{"formula": "PtSeTe", "case": "atomically thin sheet, 180°-twisted bilayer, Te-on-Te stacking", "xc": "DFT-LDA", "theoretical band gap [eV]": 0.0}
{"formula": "CdZnSSe", "sg": "R3m, no. 160", "xc": "HSE06 hybrid DFT", "theoretical band gap [eV]": 1.6, "experiment": "Cd0.5Zn0.5S0.5Se0.5 (wurtzite, P63mc): band gap = 2.43 eV (film, 300 K, optical transmission)"}
{"formula": "CoCu", "sg": "P4/mmm, no. 123", "case": "SL with (m, n) = (3, 3)", "xc": "GGA-PBE", "theoretical band gap [eV]": 0.0}
{"formula": "antifluorite Na2Se", "sg": "Fm-3m", "xc": "GGA-PBEsol", "theoretical band gap [eV]": 2.0}
{"formula": "GeSe", "case": "sheet, two layers, parallel, Ge over Ge", "xc": "rev-vdW-DF2", "theoretical band gap [eV]": 1.2}
{"formula": "Li2TeO3", "sg": "Cc, no. 9", "xc": "r2SCAN meta-GGA", "theoretical band gap [eV]": 3.1}
{"formula": "Li2TaNbO6", "sg": "R3, no. 146", "case": "SL with (m, n) = (1, 1)", "xc": "HSE06@PBE", "theoretical band gap [eV]": 5.4}
{"formula": "AlGaPAs", "sg": "R3m, no. 160", "case": "SL with (m, n) = (2, 2)", "xc": "GW (G0W0 from PBE)", "theoretical band gap [eV]": 1.8}
{"formula": "Cs2CdPbBr6", "sg": "Fm-3m, no. 225", "xc": "PBE0@PBE", "theoretical band gap [eV]": 3.2}
{"formula": "PbBi2Te4", "case": "atomically thin sheet", "xc": "HSE06 hybrid DFT", "theoretical band gap [eV]": 1.5}
{"formula": "InGaSbBi", "sg": "P3m1", "case": "3 + 3 superlattice", "xc": "GGA-PBEsol", "theoretical band gap [eV]": 0.0}
{"formula": "MoWSSe3", "sg": "P3m1", "case": "2 + 2 superlattice", "xc": "HSE03", "theoretical band gap [eV]": 1.0}
{"formula": "MgI2", "case": "sheet", "xc": "HSE06 hybrid DFT", "theoretical band gap [eV]": 4.6}
{"formula": "Bi2S3", "case": "atomically thin sheet", "xc": "revPBE+D3(BJ)", "theoretical band gap [eV]": 1.2}
{"formula": "GeSb2S4", "case": "atomically thin sheet, bilayer, parallel stacking, S over Ge", "xc": "DFT-LDA", "theoretical band gap [eV]": 0.0}
{"formula": "InGaSSe", "case": "atomically thin sheet, bilayer, one layer rotated by 180°, Se directly above In", "xc": "r2SCAN meta-GGA", "theoretical band gap [eV]": 1.7}
{"formula": "ZrSSe", "case": "sheet, two layers, turned 180°, Se over Zr", "xc": "LDA (VWN)", "theoretical band gap [eV]": 0.5}
{"formula": "ordered PtGe0.5Si0.5", "sg": "Pmc21, no. 26", "xc": "DFT-LDA", "theoretical band gap [eV]": 0.0}
{"formula": "K4Ag2AsP", "sg": "C2/m, no. 12", "case": "SL with (m, n) = (2, 2)", "xc": "r2SCAN meta-GGA", "theoretical band gap [eV]": 1.5}
{"formula": "Sn2GeSiO8", "sg": "Cmmm, no. 65", "xc": "GGA-PBEsol", "theoretical band gap [eV]": 1.4}
{"formula": "ZrSeTe", "case": "sheet, two layers, parallel, Te over a hollow", "xc": "GGA-PBE", "remark": "doubtful: the smearing may have much effect on the result", "theoretical band gap [eV]": 0.2}
{"formula": "AgLi2Bi", "sg": "Fm-3m, no. 225", "xc": "r²SCAN+D3(BJ)", "theoretical band gap [eV]": 0.0}
{"formula": "GaSbAl2N2As2", "sg": "P3m1, no. 156", "case": "SL with (m, n) = (2, 2)", "xc": "SCAN", "theoretical band gap [eV]": 0.0}
{"formula": "CsVBr3", "sg": "P63/mmc, no. 194", "xc": "PBEsol0", "remark": "not the ground state", "theoretical band gap [eV]": 4.0}